1. B3Al4NAs6 (No. 160): PET-OMAD-S+D3(BJ) (machine-learned potential) formation energy -0.09 eV/atom
2. Cs2FBr (R-3m): PBE formation energy -2.22 eV/atom
3. RbLaSn2S6 (No. 123): PBE (remark: doubtful: it includes the strain energy of another functional's geometry) formation energy -0.85 eV/atom
4. KTi2CP (No. 99): PBE (remark: doubtful: it includes the strain energy of another functional's geometry) formation energy -0.46 eV/atom
5. Au2O3I (No. 166): WC formation energy 0.05 eV/atom
6. InVTe4 (No. 10): PBE+D3(BJ) formation energy -0.17 eV/atom
7. TiCo4Ni3Si4 (Pm): r2SCAN (remark: doubtful: it includes the strain energy of another functional's geometry) formation energy -0.39 eV/atom
8. Na3ZnYSe4 (No. 215): PET-OMat-S (machine-learned potential) formation energy -0.98 eV/atom
9. MgSnO2 (No. 99): PBE+D3(BJ) formation energy -1.81 eV/atom
10. Mo4S7Se (No. 160): SevenNet-l3i5 (machine-learned potential) formation energy -0.64 eV/atom
11. AgTlTe2 (No. 119): PBE+SOC (remark: doubtful: it includes the strain energy of another functional's geometry) formation energy -0.01 eV/atom [experimental value: formation enthalpy -62.1 kJ/mol (298 K, EMF)]
12. Mg3Co2Ga (No. 227): PBE formation energy -0.14 eV/atom
13. Ge2ZrTiO6 (No. 25): PBE (remark: doubtful: it includes the strain energy of another functional's geometry) formation energy -2.20 eV/atom
14. NbMoSSe3 (No. 156): rev-vdW-DF2 formation energy -0.83 eV/atom
15. C40 VGe2 (P6422): MACE-MPA-0 (machine-learned potential) formation energy -0.16 eV/atom
16. bixbyite Al2O3 (Ia-3): PBE formation energy -2.95 eV/atom [experimental value: Al2O3 (phase not stated): formation enthalpy -1676 kJ/mol, or -3.474 eV/atom (298.15 K)]